Pb2CdTe3 (Immm) by r2SCAN → ΔHf -0.46 eV atom⁻¹
MgPb2Sn2Se5(100) surface (Imm2), 8.3 Å film by LAK (remark: doubtful: it includes the strain energy of another functional's geometry) → E_surf 0.17 J/m2
ordered In0.6Al0.4N (Imm2), neutral vacant indium site (Va_In) (site 2 of 2), 30-atom cell by r2SCAN+rVV10 → net μ_spin per cell 3 μ_B, highest spin moment of any atom 0.664 μ_B
Ti6PtGe2 (P-62m) by PBEsol (remark: without LO-TO splitting) → highest optical phonon frequency at Γ 304 1/cm
Hf3Pd4 (R-3) by r2SCAN → density of states within about 0.4 eV of the Fermi energy 0.573 states/eV per atom
NaCu2H2Se2O10 (C2/m), neutral vacant hydrogen site (Va_H), 34-atom cell, from the pure elements by SevenNet-l3i5 (machine-learned potential) → formation enthalpy 2.27 eV
ordered Cs0.5Rb0.5VN2 (F-43m) by HSE06 → aggregate compressional wave velocity VP 6.424 km/s, transverse elastic wave velocity in the polycrystal 3.291 km/s, Debye characteristic temperature from elastic data 422.8 K
AuCuIn2Te4 (I-4) by PBEsol → ΔHf -0.19 eV atom⁻¹
Ba3MgGe2(100) surface (Ibam), 11.5 Å film by MACE-MPA-0 (machine-learned potential) → E_surf 0.51 J/m2
IrGe (Pnma) by PBEsol → mean atomic volume 15.4 A^3/atom [expt.: volume = 15.37 Å³/atom (diffraction)]
Sc6PtSe2 (P-62m) by optB88-vdW → density of states within about 0.2 eV of the Fermi energy 1.202 states/eV per atom
Hf4SeS (P-6m2), Mo substituting for Hf (3-fold site), 1 in 16 by SevenNet-l3i5 (machine-learned potential) → substitutional energy 1.69 eV
TaNbMoMn (F-43m) by PBEsol → density of states within about 0.4 eV of the Fermi energy 0.680 states/eV per atom
SrAgO2(110) surface (C2/m), 20.0 Å film by r2SCAN → E_surf 1.43 J/m2
Ti2Ni2Al (P4/mbm), copper incorporated on the nickel sublattice (Cu_Ni), 1 in 12 by r2SCAN → substitutional energy 0.60 eV
RbBrF2 (R-3m), (11-20) surface, 6.8 Å film by HSE12s → E_vac − E_CBM 2.12 eV